Calculated properties

tetragonal CsNaHI [P4mm, tetragonal] | GW (G0W0 from PBE) | calculated band gap 5.06 eV
monoclinic HfSnP2I2 [Pm, monoclinic] | r²SCAN+rVV10 | calculated band gap 0.00 eV
rhombohedral Cs4TiGeCl12 [R-3m, rhombohedral], at 4 GPa | HSE03 | calculated band gap 3.23 eV
tetragonal Cs2CdF2Cl2 [P4/mmm, tetragonal] | PBE0 | calculated band gap 5.54 eV
cubic HfGe [F-43m, cubic], on the lattice of PbGe | DFT (PBE) | calculated band gap 0.43 eV; vs measured: unstrained HfGe (Pnma): band gap = 0 eV (metallic, no gap)
trigonal MnFe2 [P-3m1, trigonal], -1.5% biaxial strain in the (0001) plane | WC | calculated band gap 0.00 eV
BaCaHf2O6 [Imm2] | PBE+U | calculated band gap 4.27 eV
trigonal TiSiC2 [P3m1, trigonal], +2% biaxial strain in the (0001) plane, other dimensions held | DFT (PBEsol) | calculated band gap 1.15 eV